First-principles data

According to an optimally tuned hybrid with spin-orbit coupling, BaAg2SnS4 in I222 (on the r2SCAN structure) has a calculated electronic band gap of 1.80 eV. In the lab, BaAg2SnS4 (I222) shows a band gap of 1.77 eV (orthorhombic, single crystal).

At the G₀W₀@r2SCAN, plus r2SCAN's shift by spin-orbit coupling level, NaCl-type RbI (geometry from r2SCAN plus rVV10 nonlocal correlation) shows a calculated smallest direct gap of 6.20 eV. As measured, it has an optical gap of 5.7 eV (lowest absorption peak).

At the revPBE level, Ni₂TiIn in Fm3̄m, #225 shows a Ni spin moment of 0.00 Bohr magnetons and a Ti spin moment of 0.00 Bohr magnetons.

According to B3LYP, Na2B8O13 in P21/c has a calculated electronic band gap of 7.37 eV.